DFT results

- Al₄PAs₃ (No. 160), under 4 GPa: LC-ωPBE theoretical smallest direct gap 7.910 eV
- PbGeO4 (I41md): PBE0 theoretical smallest direct gap 2.116 eV
- KLaIn₂Br₆ (No. 146): HSE06 hybrid DFT theoretical smallest direct gap 4.262 eV, hole mass (harmonic mean over directions) 1.443 m_e, shear modulus (Hill average) 3.12 GPa, Young's modulus (Hill average) 8.54 GPa, elastic constant C11 17.30 GPa, elastic constant C12 12.44 GPa
- strontium silicofluoride (No. 148): B3LYP theoretical smallest direct gap 9.477 eV
- Tl₂CdZnF₆ (No. 123), under 4 GPa: SCAN+rVV10 theoretical smallest direct gap 4.372 eV
- strontium monoaluminate (No. 62): HSE06 hybrid DFT theoretical smallest direct gap 6.249 eV; vs measured: SrAl2O4 (P21): optical gap = 6.5 eV (onset of fundamental absorption in VUV spectra)
- CaMg₂Se₃ (No. 164), lattice fixed to that of CaMg₂S₃: HSE06 hybrid DFT theoretical smallest direct gap 3.961 eV
- alpha-trimagnesium diantimonide, ε_[0001] = +1%, uniaxial: PBE0 theoretical smallest direct gap 2.376 eV
- β′-MoO3 (P21/c): DFT (PBEsol) theoretical smallest direct gap 1.345 eV; vs measured: MoO3 (orthorhombic alpha-MoO3, Pnma): smallest direct gap = 3.2 eV (nanostructure, diffuse reflectance spectroscopy)
- InSbF₆ (No. 12), +0.75% [100]/[010] shear strain: HSE06 hybrid DFT (remark: doubtful: the cell may not be fully relaxed) theoretical smallest direct gap 4.899 eV
- KNa4I5 (R-3m): HSE06 hybrid DFT theoretical smallest direct gap 4.638 eV
- CaAl2B2O7 (R32): HSE06 hybrid DFT theoretical smallest direct gap 6.520 eV